Calculated properties

Bi2CuNi3 in P-6m2, #187; PBE; mean atomic volume: 16 Å^3/atom
boron thiophosphate in I222, #23, +3.6% biaxial strain in the (001) plane; PBEsol+D3(BJ); mean atomic volume: 20 Å^3/atom; vs expt.: unstrained BPS4 (I222): volume 22.15 Å³/atom (diffraction)